Benchmark for Li2PtGa (F-43m)

Lattice constant a
- measured: 6.069 Å (diffraction)
- calculated, DFT-r2SCAN: 6.015 Å
- calculated, DFT-PBEsol: 5.99 Å
- calculated, DFT-PBE: 6.085 Å

Volume
- measured: 13.97 Å³/atom (diffraction)
- calculated, DFT (LDA): 13.09 Å³/atom
- calculated, r²SCAN+rVV10: 13.44 Å³/atom
- calculated, DFT-PBE: 13.98 Å³/atom
- calculated, MACE-MPA-0 (machine-learned potential): 14.04 Å³/atom
- calculated, PET-MAD-S 1.6 (machine-learned potential): 13.58 Å³/atom
- calculated, DFT-PBEsol: 13.59 Å³/atom
- calculated, HISS: 13.57 Å³/atom
- calculated, optB88-vdW: 14.06 Å³/atom
- calculated, DFT-r2SCAN: 13.59 Å³/atom
- calculated, LAK: 14.04 Å³/atom
- calculated, SevenNet-l3i5 (machine-learned potential): 13.96 Å³/atom
- calculated, PET-OMAD-S (machine-learned potential): 13.42 Å³/atom
- calculated, DFT-HSE06: 13.64 Å³/atom
- calculated, rSCAN: 13.61 Å³/atom